Calculated properties

Within PET-MAD-S 1.6 (machine-learned potential), ZrMoN₂ [P-6m2, hexagonal] is found to have a volume of 11.1 Å³/atom.

Within DFT (PBEsol), the (010) ordered Hf₀.₅Zr₀.₅O₂ surface [Pc, monoclinic] (slab thickness = 5.3 Å) is found to have a calculated Eg (direct) of 3.819 eV.

Within DFT (LDA), a 2D slab of ordered Hf₀.₅Zr₀.₅Se₂ [C2/m, monoclinic] (2-layer) is found to have a conduction band minimum below the vacuum level of 5.44 eV.

The (110) surface of Pt [Fm-3m] (4.2 Å film) was studied in DFT (PBEsol), where its electronic density of states near the Fermi level (within about 0.2 eV) equals 2.684 states/eV per atom.

Ga replacing Al (site 2 of 5) in ordered W₀.₅Mo₀.₅Al₅ [P312, trigonal] (1 out of 30) was studied in PET-OMat-S (machine-learned potential), where its substitution energy equals 0.46 eV.

O replacing N (next to 6 Nb) in ordered Ta₀.₂₅Nb₀.₇₅N [Cm, monoclinic] (1 out of 12) was studied in DFT (r2SCAN), where its lattice constant a equals 7.707 Å, its cell parameter along the b axis equals 2.948 Å, its cell parameter along the c axis equals 7.708 Å, its average distance from the dopant site to its 6 nearest neighbors equals 2.252 Å and its relative change in volume per atom equals 0.131 %.

BaZrO₃ [I4/mcm, tetragonal] was studied in DFT (PBEsol), where its lattice constant a equals 5.923 Å and its cell parameter along the c axis equals 8.385 Å.

Within DFT (r2SCAN), Ni₂Cu₅ [C2/m, monoclinic] is found to have a lattice constant a of 8.306 Å, a cell parameter along the b axis of 2.504 Å, a cell parameter along the c axis of 7.523 Å, a mass density of 9.280 g/cm^3, an avg. NN distance rNN of 2.487 Å and an angle between the a and c axes of the conventional cell of 95.72 deg.

Within DFT (r2SCAN), Ni₃Cu₃Sn₂ [P-6m2, hexagonal] is found to have an electronic density of states near the Fermi level (within about 0.4 eV) of 0.489 states/eV per atom.

Y4P3N [Pm-3m] was studied in PET-OMat-S (machine-learned potential), where its E_form equals -1.48 eV atom⁻¹.

wilkmanite (Ni₃Se₄) [C2/m, monoclinic] was studied in SevenNet-l3i5 (machine-learned potential), where its volume equals 16.8 Å³/atom. When it is measured, the volume is 16.79 Å³/atom (diffraction).

Within DFT (PBEsol), the (010) PdNiGe₂ surface [Pmc2₁, orthorhombic] (slab thickness = 6.0 Å) is found to have a work function φ of 4.34 eV.

the (100) LaIrGe₃ surface [I4mm, tetragonal] (slab thickness = 4.4 Å) was studied in DFT (PBEsol), where its γ_surf equals 1.20 J m-2.

TaWSe₄ [C2/m, monoclinic] was studied in r2SCAN+D3(BJ)-ATM (remark: doubtful), where its electronic density of states near the Fermi level (within about 0.4 eV) equals 0.419 states/eV per atom.

Within DFT (PBEsol), Ti replacing W (site 2 of 2) in ordered W₀.₅Mo₀.₅N [P3m1, trigonal] (1 out of 8) is found to have a substitution energy of -2.90 eV.

A neutral vacancy on the C sublattice (site 1 of 4) in MoSi₃C₄ [P3m1, trigonal] (32-atom supercell, elemental reference states) was studied in DFT (PBEsol), where its formation energy E_f equals 0.72 eV.

A neutral vacancy on the N sublattice (next to 2 Si) in ZrSi₄GeN₈ [I-4, tetragonal] (28-atom supercell) was studied in DFT (r2SCAN), where its cell spin magnetic moment equals 0.999 μB and its maximum site-projected spin moment equals 0.157 μB.

the (001) rutile RuO₂ surface (slab thickness = 10.8 Å) was studied in rev-vdW-DF2, where its electronic density of states near the Fermi level (within about 0.2 eV) equals 0.435 states/eV per atom.

Ba₄TiFeTa₂O₁₂ [I4/mmm, tetragonal] was studied in DFT (PBEsol), where its volume equals 13.2 Å³/atom.

Cl replacing O (site 4 of 4) in ordered Ge₀.₇₅Si₀.₂₅O₂ [P2/m, monoclinic] (6.25% Cl doping) was studied in DFT (PBEsol), where its calculated width of the largest electronic gap close to EF equals 1.350 eV and its calculated ε(lowest unoccupied) − ε(highest occupied) equals 0.000 eV.

Within DFT (LDA), a neutral vacancy on the Mo sublattice in MoGaAs [Fmm2, orthorhombic] (in-plane strain: +0.8% biaxial, plane: (110), cell size: 27 atoms, μi = μi(pure element)) (remark: doubtful: it includes the strain energy of another functional's geometry) is found to have a formation energy E_f of 1.98 eV.

the (001) CrNb₂CN₂ surface [Immm, orthorhombic] (slab thickness = 4.6 Å) was studied in DFT (PBEsol), where its γ_surf equals 2.31 J m-2.

A neutral vacancy on the P sublattice (site 6 of 6) in ordered In₀.₅Ga₀.₅P [P3m1, trigonal] (36-atom supercell, elemental reference states) was studied in MACE-MPA-0+D3(BJ) (machine-learned potential), where its formation energy E_f equals 1.33 eV.

N replacing S (site 4 of 4) in PtSSe [P3m1, trigonal] (25% N doping) was studied in vdW-DF-cx, where its electronic density of states near the Fermi level (within about 0.4 eV) equals 0.267 states/eV per atom.

BaPb₃ [Pm-3m, cubic] was studied in DFT (PBEsol), where its volume equals 31.6 Å³/atom.

Within DFT (PBE), Sc₆InGaAl₄N₁₂ [P-1, triclinic] is found to have a mh* (harmonic average over directions) of 0.597 m0.

Te replacing I (4-fold site) in CsI₃ [Pnma, orthorhombic] (8.33% Te doping) was studied in DFT (PBE), where its cell spin magnetic moment equals 1 μB and its maximum site-projected spin moment equals 0.175 μB.

Within hybrid DFT (HSE06), a 2D slab of ordered Mo₀.₅W₀.₅Te₂ (remark: doubtful: the step to a band edge, which was taken from another method's bands, may not hold here) is found to have a calculated E_gap of 1.70 eV.

YTh₃N₄ [Pm-3m, cubic] was studied in DFT (LDA) (remark: doubtful), where its ThN–YN mixing energy (Fm-3m endmembers as reference) equals 18.73 meV per atom.

Within DFT (r2SCAN), Sn substituting for Al (next to 6 Al and 6 Nb) in TiNbAlC [P-6m2] (1 in 8) is found to have a substitution energy of 0.38 eV.

The (110) surface of MoCrAl [I4mm] (10.8 Å film) was studied in PBE+rVV10L (remark: doubtful), where its work function φ equals 4.91 eV.

ordered Ga₀.₅Al₁.₅O₃ [R3, rhombohedral] was studied in DFT (PBE), where its E_form equals -2.71 eV atom⁻¹.